Calculated properties

| Formula | Symmetry | System | Functional | Remark | Result | lab value |
|---|---|---|---|---|---|---|
| CaCuP | P63/mmc | neutral P vacancy, 24-atom cell | r2SCAN | - | mean outward shift of the defect site's first shell of neighbours 0.132 Å; largest shift of a host atom 0.132 Å | - |
| zinc blende cadmium(II) selenide | - | substitutional Te on the Se site, sublattice concentration 1/16 | PBE+D3(BJ) | - | calculated widest gap near the Fermi level 0.646 eV; calculated gap between filled and empty levels 0.646 eV | undoped CdSe (zincblende, F-43m): band gap 1.7 eV (300 K) |
| PtZn2 | Fm-3m | neutral Zn vacancy, 24-atom cell, Zn-rich | PBE | doubtful | defect formation energy 1.67 eV | - |
| 2H-stannic sulfide | - | nanosheet, number of layers: 2 | HSE06@PBE | - | ionization energy 7.28 eV | SnS2 (P-3m1): ionisation energy 6.44 eV (single crystal, 300 K, slight surface contamination, possible band bending, XPS) |
| Al2 Ga1 O6 Sc1 | R3, No. 146 | neutral antisite Al on the Ga sublattice, supercell size: 40 atoms, reference: pure elements | PBEsol | - | defect formation energy -2.94 eV | - |
| Zn5SeTe4 | Imm2 | (100) surface, 6.4 Å film | PBEsol | - | electron affinity 3.78 eV | - |
| Hf1 Pt1 Se3 Te1 | P3m1, No. 156 | substitutional Zr on the Hf site, sublattice concentration 1/4 | PBE+D3(BJ) | - | substitution energy -0.08 eV | - |
| HfTi3O8 | I-42m | - | PBEsol | - | energy of formation -3.21 eV/atom | - |
| Hf2 S2 Se4 Zr1 | Cm, No. 8 | substitutional Cl on the Se site (site 4 of 4), sublattice concentration 1/12 | r2SCAN+D3(BJ) | - | calculated widest gap near the Fermi level 1.008 eV; calculated gap between filled and empty levels 0.000 eV | - |
| Ge1 Si7 Ta2 W2 | Cm, No. 8 | neutral Si monovacancy (site 3 of 7), supercell size: 36 atoms, reference: pure elements | r2SCAN | - | defect formation energy 2.58 eV | - |
| antifluorite dipotassium telluride | - | - | PBE | - | volume 46.0 Å³/atom | volume 45.15 Å³/atom (diffraction) |
| N2 Ta1 V1 | P-6m2, No. 187 | (11-20) slab, film 4.3 angstroms in thickness | PET-MAD-S 1.6 (machine-learned potential) | - | surface energy 3.37 J/m2 | - |
| Au5 Mo1 | P-3m1, No. 164 | - | EAM (force field) | - | elastic Debye temperature 158.3 K | - |
| Gd3Sc4InO12 | P3m1 | - | B3LYP | - | net moment 1.05 μB/atom | - |
| hcp titanium | - | (0001) slab, film 20.4 angstroms in thickness | CHGNet 0.3.0 (machine-learned potential) | - | surface energy 0.62 J/m2 | Ti (P63/mmc): mean surface energy 1.7 J/m² |
| anti-rutile dititanium nitride | - | (001) slab, film 6.0 angstroms in thickness | PBE | doubtful: it includes the strain energy of another functional's geometry | surface energy 2.68 J/m2 | - |